- trigonal Ca2FeO3 in P-3m1: SevenNet-0 (machine-learned potential) cell volume per atom 12.7 Å^3/atom
- hexagonal In3As2Sb in P63mc: DFT-PBEsol cell volume per atom 30.3 Å^3/atom
- Ca4AsSbO in I4mm, +1.6% biaxial strain in the (100) plane, other dimensions held: DFT-r2SCAN frequency of the lowest Γ-point optical mode (negative values denote imaginary frequencies) 87.22 cm-1
- rhombohedral LuScSe2 in R-3m: MS-B86bl electronic density of states near the Fermi level (within about 0.2 eV) 0.558 states/eV per atom, ⟨v_F⟩ 6.289 10⁵ m/s
- tetragonal FeZn2Cu in P4/mmm: PET-OMat-S (machine-learned potential) bulk modulus B 114 GPa
- orthorhombic KRb3Pd2H4 in Amm2, -0.8% [010] uniaxial strain: DFT-HSE06 cell volume per atom 23.5 Å^3/atom
- tetragonal BeZn2CdTe4 in P-42m: DFT-PBEsol calculated minimum direct energy gap 1.371 eV
- tetragonal TlInSeCl6 in I-4, -2.4% [001] uniaxial strain: DFT (LDA) cell volume per atom 23.9 Å^3/atom
- cubic LiBeZrAu in F-43m: AM05+SOC E_f -0.27 eV atom⁻¹
- trigonal arsenic(III) selenide in P-3m1: B1WC calculated minimum direct energy gap 1.168 eV; vs lab value: As2Se3 (phase not stated): smallest direct gap 2.2 eV (single crystal, optical absorption and photoconduction)
- triclinic NbTe2Br2 in P-1, lattice parameters set to NbSe2Br2 values: DD-PBE0 calculated band gap 0.81 eV
- hexagonal ordered Si0.5Ge0.5 in P-6m2, sheared by +1.2% between the [0001] and [11-20] axes: DFT-HSE06 frequency of the lowest Γ-point optical mode (negative values denote imaginary frequencies) 67.17 cm-1
- rhombohedral CdSiF6 in R-3, +2% equibiaxial strain in (10-10), other strain components zero: DFT-PBEsol (remark: without LO-TO splitting) highest phonon wavenumber at q = 0 (without LO–TO splitting) 685 cm-1
- orthorhombic InGa2Al2Sb5 in Imm2: PET-OMAD-S (machine-learned potential) cell volume per atom 29.9 Å^3/atom
- orthorhombic ZnNiCu in Imma: DFT-r2SCAN density 8.437 g/cc, average nearest-neighbor distance 2.453 Å, lattice parameter along the a axis 4.626 Å, lattice parameter b 4.883 Å, c lattice constant 6.539 Å, mean bond length between the Zn site and its 16 nearest neighbours 2.794 Å
- hexagonal molybdenum(IV) telluride in P-6m2: mTASK calculated minimum direct energy gap 1.179 eV; vs lab value: MoTe2 (P63/mmc): smallest direct gap 1.03 eV (room-temperature photoluminescence)